crystal & space group & case & method & remark & result & experimental value \\
\hline
rutile TiO2 & P42/mnm & (110) surface, 6.6 Å film & RPBE & - & electron affinity 4.86 eV & TiO2 (rutile, P42/mnm): electron affinity 4 eV (single crystal, derived from Au barrier height, assuming effective mass 9 m0, Au Schottky barrier) \\
tetragonal ZrTaC₂ & P4/mmm & (1 1 0) surface, 6.9 Å film & PBE & - & mean NN distance 2.234 angstrom; slab thickness between the outermost nuclei 4.668 angstrom; shortest nearest-neighbor distance 2.100 angstrom & - \\
tetragonal MnZnS₂ & P4/mmm & - & LDA & - & lattice constant a 3.459 angstrom; c-axis lattice parameter 4.970 angstrom & - \\
orthorhombic KAu₄SnGe & Ima2 & - & PBE & - & average distance d_avg from Ge to the 8 nearest atoms 2.874 angstrom & - \\
hexagonal CsMgCl₃ & P6₃/mmc & (101̄0) surface, 18.7 Å film & PBEsol & - & ionisation energy 6.22 eV & - \\
Cs5RbCl6 & P-3m1 & (10-10) surface, 4.2 Å film & HSE06@PBE & - & electron affinity 1.14 eV & - \\
alpha-BiFeO₃ & - & - & WC & - & largest atomic spin magnetic moment 3.707 μB & ordered moment 3.8 μB (for Fe, approximate) \\
MgZn3SSeTe2 & Pm & - & AM05 & - & electron effective mass 0.13 mₑ & - \\
monoclinic Pb₂SnSiCl₁₂ & C2 & - & optB86b-vdW & doubtful: it includes the strain energy of another functional's geometry & energy of mixing ΔE_mix (reference states: PbSiCl₆ and PbSnCl₆, both in space group P312) -0.096 meV per atom & - \\
akimotoite (MgSiO₃) & R3̄ & (112̄0) surface, 9.4 Å film & SevenNet-0 (machine-learned potential) & - & specific surface energy 1.27 J m⁻² & - \\
monoclinic Ge₄Bi₃SbSe₁₀ & Pm & - & WC & doubtful: it includes the strain energy of another functional's geometry & energy of mixing ΔE_mix (reference states: Ge₂Sb₂Se₅ and Ge₂Bi₂Se₅, both in space group Cm) 1.428 meV per atom & - \\
cubic HoBi & Fm3̄m & (0 0 1) surface, 6.3 Å film & PBE+U & doubtful: the cell isn't fully relaxed & specific surface energy 0.31 J m⁻² & - \\
monoclinic InGa₃Se₄ & P2₁/m & 2D form, 2 layers & HSE06@PBE & - & calculated bandgap 2.06 eV & - \\
monoclinic HfNb₂TiC₄ & C2/m & - & PBEsol & - & V/N 11.1 Å^3/atom & - \\
trigonal GaAl₃N₄ & P3m1 & - & HSE03 & - & calculated largest eigenvalue gap in the neighborhood of the Fermi level 4.465 eV; calculated highest occupied to lowest unoccupied eigenvalue gap 4.465 eV & GaAl3N4 (alloy, P63mc): band gap 5.2 eV (film, doped, 295 K, photoluminescence) \\
rhombohedral Sb₂SSeTe & R3m & 2D form, 1 layer & LDA & - & electron effective mass 0.10 mₑ & - \\